Compound, Symmetry, System, Theory, Remark, Result, expt.
wurtzite InP, P63mc, -, HSE06, -, calculated bandgap energy 1.40 eV, "InP (P63mc): band gap = 1.42 eV (nanostructure, 300 K, photoluminescence)"
trigonal ordered In0.75Ga0.25Te, P3m1, -, PBE0@PBE, -, calculated bandgap energy 1.24 eV, -
orthorhombic SeBr, Aea2, -, LDA, doubtful, hole effective mass (harmonic mean over directions) 1.311 mₑ, -
CsCl-type AlRu, -, "(001) biaxial strain, ε = +3%", GGA-PBEsol, -, V/N 13.6 Å³/atom, unstrained AlRu (Pm-3m): volume = 13.39 Å³/atom (diffraction)